Zn2SbI [I-42d] by r²SCAN+rVV10 -> volume 30.3 Å³ per atom
hexagonal CsW3O9 [P6/mmm] by r2SCAN meta-GGA -> net moment 0.00 μB per atom
orthorhombic LiScC2 [Immm] by r2SCAN meta-GGA -> density 2.75 g/cm³, energy above competing phases 131 meV/atom, cohesive energy 5.44 eV/atom, states at Fermi level 0.36 per eV per atom
WGe2 [I4/mmm] by r2SCAN meta-GGA -> phonon-limited resistivity at 300 K along the best direction in r2SCAN 20.68 μΩ cm
rhombohedral BiBr3 [R-3] by r²SCAN+D4 -> net moment 0.00 μB per atom
orthorhombic SrMgH4 [Cmc2_1] by G0W0 from r²SCAN -> least direct gap by G0W0 from r2SCAN 5.51 eV, excess of the least direct gap over the band gap by G0W0 from r2SCAN 0.56 eV
tetragonal SrPtGa6 [P4/mmm] by r²SCAN+rVV10 -> energy of formation -0.56 eV per atom
β-Si3N4 by HSE06 hybrid DFT -> calculated least direct gap 6.03 eV, density 3.21 g/cm³, energy above competing phases -511 meV/atom [measured: density 3.1 g/cm³ (β, ceramic, hot-pressed); Si3N4 (Fd-3m): band gap 4.85 eV (powder, soft X-ray emission and absorption)]
tetragonal Ba3In2O5F2 [I4/mmm] by HSE06, of the electrons alone, at long wavelengths -> birefringence 0.079, refractive index 1.839
RbBi2F7 [Cmm2] by PBE0 -> calculated band gap 6.22 eV
Be5CN2 [I-4m2] by r2SCAN meta-GGA -> volume 6.8 Å³ per atom
CsCuMnTe2 [I-4m2] by r²SCAN+rVV10 -> net moment 0.00 μB per atom